First-principles data

crystal & space group & system & functional & remark & result & lab value \\
\hline
rhombohedral IrCu$_6$ & R$\bar{3}$m & +0.5% [0001] uniaxial strain & DFT-PBEsol & - & density of states within about 0.2 eV of the Fermi level 0.410 states/eV per atom; energy relative to the unstrained cell 0.211 meV/atom; uniaxial stress, positive in tension 1.454 GPa & - \\
KVBr6 & F-43m & - & DFT-r2SCAN & - & volume 34 Å³/atom & - \\
Sn3Pb2Si3 & P3m1 & at 1 GPa & DFT-PBEsol & - & volume 29 Å³/atom & - \\
delafossite PtCoO$_2$ & - & +1.5% [0001] uniaxial strain & PET-OMAD-S (machine-learned potential) & - & energy relative to the unstrained cell 3.542 meV/atom; uniaxial stress, positive in tension 7.566 GPa & - \\
AgSnTlS3 & Cmcm & +0.8% biaxial strain in the (001) plane & DFT-PBEsol & - & energy relative to the unstrained cell 0.221 meV/atom; mean in-plane stress, positive in tension 0.339 GPa & - \\
AlB2-type ZrB$_2$ & - & -1% [0001] uniaxial strain & SevenNet-l3i5 (machine-learned potential) & - & volume 10 Å³/atom & unstrained ZrB2 (P6/mmm): volume 10.18 Å³/atom (diffraction) \\
CaS2O5 & C2/c & - & DFT-PBEsol & - & mean distance from the S site to its 3 nearest neighbours 1.574 Å & - \\
tetragonal MnIr$_3$Al$_2$ & P4/mmm & - & DFT-PBEsol & not the ground state & lowest optical phonon at the zone centre (negative if imaginary) 96.34 cm⁻¹ & - \\
rhombohedral ordered GaAs$_{0.4}$Sb$_{0.6}$ & R$\bar{3}$m & - & DFT-PBEsol & - & volume 21 Å³/atom & - \\
zeta-Ti$_4$N$_3$ & - & - & GFN1-xTB (tight binding) & - & shear modulus (Hill average) 95.78 GPa; Young's modulus (Hill average) 250.7 GPa; elastic constant C11 351.9 GPa; elastic constant C12 153.3 GPa; elastic constant C13 150.4 GPa; elastic constant C33 352.0 GPa & - \\
hexagonal Mo$_4$CuGeC$_2$ & P$\bar{6}$m2 & with the lattice vectors of Mo$_4$AuGeC$_2$ & DFT-r2SCAN & - & density of states within about 0.2 eV of the Fermi level 0.575 states/eV per atom; shear modulus (Hill average) 74.39 GPa; Young's modulus (Hill average) 194.3 GPa; elastic constant C11 291.8 GPa; elastic constant C12 99.09 GPa; elastic constant C13 126.1 GPa & - \\
hexagonal CaCdSn & P6$_3$/mmc & - & DFT-HSE06 & - & bulk modulus 40 GPa & - \\
tetragonal Ta$_5$Nb$_4$ & I4/mmm & -1.5% [001] uniaxial strain & DFT-PBEsol & - & density of states within about 0.2 eV of the Fermi level 1.351 states/eV per atom; energy relative to the unstrained cell 1.961 meV/atom; uniaxial stress, positive in tension -2.346 GPa & - \\
orthorhombic HIrS$_2$ & Pmn2$_1$ & - & RPA@r2SCAN & - & energy of formation -0.4 eV/atom & - \\
rhombohedral KNdSe$_2$ & R$\bar{3}$m & - & DFT-HSE06 & - & largest spin moment on one atom 2.862 μB & - \\
monoclinic Cu$_2$CdSiS$_2$Se$_2$ & C2 & shear strain of +1.5% between the [100] and [010] directions & PET-OMat-S (machine-learned potential) & - & energy relative to the unstrained cell 0.544 meV/atom; shear stress 0.560 GPa & - \\